{"compound": "HgPSeS2", "space_group": "P-1", "method": "r2SCAN", "largest principal effective mass of holes [m0]": 5.76, "vertical energy spacing from the valence band edge to the next band below [eV]": 0.42, "smallest vertical gap to the next band up among states near the conduction band edge [eV]": 0.44, "minimum VB1–VB2 splitting over states near the VBM [eV]": 0.34, "effective mass of holes in the lightest intralayer direction at the r2SCAN level [m0]": 0.34, "ratio of maximum to minimum in-plane hole effective mass calculated with r2SCAN": 7.5}
{"compound": "titanium oxyfluoride", "space_group": "P3121", "method": "r2SCAN, of the electrons alone, at long wavelengths", "refractive index n": 1.849, "linear birefringence": 0.176}
{"compound": "GaTm2Ge2", "space_group": "P4/mbm", "method": "PBEsol, at 300 K with vibrations", "vibrationally corrected PBEsol equilibrium volume at 300 K [Å³ per atom]": 20.33}
{"compound": "Li4CdAs2", "space_group": "R3m", "method": "HSE06", "theoretical Eg (direct) [eV]": 1.17}
{"compound": "Ga2In6PtO8", "space_group": "Fm-3m", "method": "r2SCAN+rVV10", "theoretical electronic band gap [eV]": 1.0}
{"compound": "Ag2Ra", "space_group": "I41/amd", "method": "linear response in PBEsol", "electron-phonon mass enhancement parameter λ": 0.26}
{"compound": "K2ZrMoN4", "space_group": "I-4", "method": "r2SCAN", "electron effective mass in the lightest direction [m0]": 0.77, "effective electron mass mn* in the direction of largest mass [m0]": 1.38, "electron DOS mass [m0]": 1.39, "energy separation to the next conduction band at the CBM [eV]": 0.84, "smallest vertical gap to the next band up among states near the conduction band edge [eV]": 0.65, "energy of the lowest opposite-spin conduction state above the conduction band minimum [eV]": 0.00}
{"compound": "lead cyanamide", "space_group": "C2/m", "method": "r2SCAN+rVV10", "theoretical electronic band gap [eV]": 1.6}
{"compound": "SnLiP", "space_group": "P63mc", "method": "r2SCAN+rVV10", "remark": "without LO-TO splitting", "maximum zone-center phonon frequency (no LO-TO splitting) [cm^-1]": 324}
{"compound": "high-pressure rhombohedral chlorate of potash", "method": "r2SCAN", "ρ_calc [g/cm3]": 2.51, "energy above the convex hull of competing phases [meV atom⁻¹]": 112, "E_coh [eV atom⁻¹]": 2.93, "lab value": "KClO3 (P21/m): density = 2320 kg/m³ (298 K)"}
{"compound": "Tl3SbS3", "space_group": "R3m", "method": "r2SCAN+rVV10", "CBM effective mass [m0]": 0.70, "lab value": "electron mass = 0.12 m_e (10 K, from exciton line shapes in wavelength-modulated reflection)"}
{"compound": "strontium phosphide", "space_group": "P-3m1", "method": "r2SCAN", "net magnetic moment μ [μB/atom]": 0.0}